compound; symmetry; case; method; remark; result; measured
tetragonal AgLa2LiO2Se2; #115; -; WC; -; directional harmonic mean hole mass ⟨1/mh*⟩⁻¹ 0.513 m_0; -
MgVGe; P4/nmm; -; DFT-r2SCAN; -; cell volume per atom 16.6 Å³/atom; -
orthorhombic Cd3Be2STe4; #44; at 4 GPa; DFT-PBEsol; -; cell volume per atom 24.9 Å³/atom; -
tetragonal Pd2Au2Zn intermetallic; #139; -; PET-OMAD-S (machine-learned potential); -; lowest zone-center optical phonon frequency (negative if imaginary) 74.05 cm^-1; -
trigonal CoPdNi4 intermetallic; #156; ε_[11-20] = -1.2%, uniaxial; DFT (LDA); -; "N(E) within ~0.2 eV of EF 1.486 states/eV per atom; electron spin polarization in an energy window around EF -73.42 %; highest spin magnetic moment among all atomic sites 1.668 μB"; -
monoclinic TiNi; -; ε_[100] = +1%, uniaxial; DFT-HSE06; -; calculated E_gap 0.00 eV; unstrained TiNi (martensite, P21/m): band gap = 0 eV (metallic, no gap)
monoclinic Ti2ZrS2Se4; #12; -; r²SCAN+rVV10; without LO-TO splitting; ω_max(Γ) 347 cm^-1; -
triclinic ordered NaIn0.5Al0.5Se0.5S1.5; #1; -; DFT-r2SCAN; -; "crystallographic density Dx 2.977 g/cc; mean NN distance 2.428 angstrom; cell parameter a 6.420 angstrom; lattice parameter b 6.494 angstrom; c-axis lattice parameter 6.605 angstrom; average distance from the Na site to its 4 nearest neighbors 2.810 angstrom"; -
Ga4PAs3; P3m1; -; DFT-HSE06; -; calculated direct band gap 1.499 eV; Ga4PAs3 (alloy, F-43m): band gap = 1.72 eV (film, photoluminescence)
cubic IrAg7 intermetallic; #225; -; DFT (LDA); -; N(E) within ~0.2 eV of EF 0.401 states/eV per atom; -
Na2O; Fm-3m; -; DFT-HSE06; -; calculated E_gap 3.53 eV; -
Mg2Mn3O8; P63mc; -; DFT-HSE06; -; calculated E_gap 3.25 eV; -
tetragonal TaNb2Mo3 intermetallic; #123; -; DFT-r2SCAN; -; "cell parameter a 3.215 angstrom; c-axis lattice parameter 9.668 angstrom; crystallographic density Dx 10.88 g/cc; mean NN distance 2.785 angstrom; average distance between Mo and its 8 nearest neighbours 2.787 angstrom"; -
BeHg4S4Te; R3m; -; DFT-r2SCAN; -; cell volume per atom 25.3 Å³/atom; -
LiNi3; Pm-3m; -; TM; -; net magnetic moment μ 0.39 μB per atom; -
monoclinic Cs3Fr3H2F4; #12; -; DFT-r2SCAN; -; cell volume per atom 29.7 Å³/atom; -
monoclinic SnSi2Ge3; #8; under biaxial strain of -2% in the (001) plane; LC-ωPBE; -; calculated direct band gap 6.102 eV; -
rhombohedral ordered PbGeS0.5Te1.5; #160; -; PET-OMat-S (machine-learned potential); -; cell volume per atom 30.1 Å³/atom; -
monoclinic ScSeO3Cl; #11; -; DD-r²SCANH; -; calculated E_gap 6.98 eV; -
rhombohedral gallium aluminum sulfide GaAlS3; #161; -; revM06; -; calculated E_gap 4.17 eV; -
α-silver aluminate; -; at 3 GPa; PET-OMAD-S (machine-learned potential); -; "polycrystalline shear modulus in the Voigt-Reuss-Hill approximation 63.07 GPa; VRH-averaged elastic modulus E 169.3 GPa; C11 316.1 GPa; C12 91.10 GPa; C13 78.03 GPa; C33 516.1 GPa"; -
hexagonal titanium rhodium telluride Ti6RhTe2; #189; -; DFT-r2SCAN; -; bulk resistivity at room temperature 82.3 μΩ·cm; -
hexagonal indium bismuth oxide InBiO2; #194; -; DFT (LDA); -; ΔHf -1.37 eV/atom; -
In4AlN5; R3m; -3% uniaxial strain along [1-100]; PET-OMat-S (machine-learned potential); -; cell volume per atom 14.8 Å³/atom; -